First-principles data

| crystal | symmetry | system | experiment | method | remark | calculated band gap [eV] |
|---|---|---|---|---|---|---|
| Ba3SrZn3Br14 | P31m, trigonal | - | - | TM | - | 3.07 |
| Ca2GeS4 | P2_1/m, monoclinic | +2.4% uniaxial strain along [001] | - | DFT-HSE06 | - | 3.28 |
| MgCd2Zn2O5 | I-4m2 | +1.6% biaxial strain in the (001) plane | - | vdW-DF2 | - | 0.73 |
| Cs2KYBr6 | Fm-3m | - | - | evGW0@PBEsol | - | 6.81 |
| Mo2V2STe7 | P3m1, trigonal | +0.5% uniaxial strain along [0001] | - | HSE06+D3(BJ) | - | 0.00 |
| Pb7SnS6Se2 | C2/m | -0.5% biaxial strain in the (100) plane | - | DFT-r2SCAN | - | 0.43 |
| Cs2Cu2CrTe4 | C2/m | - | - | r2SCAN+rVV10 | - | 0.00 |
| Pb6CdSnS8 | P2/m, monoclinic | - | - | HSEsol | - | 0.42 |
| InCo4NiSe8 | F-43m | - | - | DFT-PBEsol | - | 0.00 |
| TiMnIrRu | F-43m, cubic | - | - | HSE03 | - | 0.00 |
| HfTa | Pm-3m, cubic | -2.25% biaxial strain in the (001) plane | - | HSEsol | - | 0.00 |
| CdSn3O4 | P4mm | on the lattice of MgSn3O4 | - | DFT-HSE06 | - | 0.00 |
| C16H22Se8 | P-1, triclinic | - | - | r2SCANh | doubtful | 0.87 |
| LiLa2NbO6 | R3, rhombohedral | - | - | DFT-PBEsol | - | 3.57 |
| CuAu-ordered copper indium sulfide | - | - | CuInS2 (chalcopyrite, I-42d): band gap 1.5 eV | DFT-HSE06 | - | 1.25 |
| LiSc2BiO6 | R3, rhombohedral | -2.25% biaxial strain in the (0001) plane | - | HISS | - | 4.86 |
| BaNa2GeSSe3 | Cm, monoclinic | +2% biaxial strain in the (001) plane | - | GLLB-SC | - | 3.33 |
| C12H11Cl3CoN6 | P-1, triclinic | at 1 GPa | - | r2SCAN+rVV10 | - | 1.97 |
| TaWMo4CuIr | Pmm2 | +1% biaxial strain in the (010) plane | - | DFT-HSE06 | - | 0.00 |
| tetragonal Nb4N3 | - | +0.75% uniaxial strain along [110] | unstrained Nb4N3 (tetragonal, I4/mmm): band gap 0 eV (a metal, no gap) | PBEsol+DMFT | - | 0.00 |
| CuMnS2 | P63/mmc | - | - | TASK | - | 0.00 |
| Ag2Zn2AlGaS6 | P1, triclinic | - | - | DFT-HSE06 | - | 2.13 |
| SbTeO | I4/mmm | - | - | optB86b-vdW | - | 0.00 |
| Pb4CdS2Se3 | R3m, rhombohedral | at 8 GPa | - | DFT-HSE06 | doubtful | 0.50 |
| Cd5ZnS2Te4 | Cm, monoclinic | - | - | MN15 | - | 2.32 |
| CaCrRh2 | P4/mmm, tetragonal | at 3 GPa | - | PBEsol+DMFT | - | 0.00 |
| SnO2 | Fd-3m | -3.6% uniaxial strain along [110] | unstrained SnO2 (P42/mnm): band gap 3.6 eV (300 K, optical) | DFT-HSE06 | - | 3.67 |
| Fr2NiH4 | I4/mmm, tetragonal | at 4.5 GPa | - | DFT-HSE06 | - | 2.59 |
| LiNbO3-type ZnGeO3 | R3c | at 3 GPa | - | DFT-PBEsol | - | 1.78 |
| MnBO3 | R-3c | - | - | PBEsol+DMFT | - | 0.50 |
| NbOCl2 | C2/m | - | - | rev-vdW-DF2 | - | 0.62 |
| CO2 (carbon dioxide) | Pbcn, orthorhombic | - | - | DFT-r2SCAN | - | 7.24 |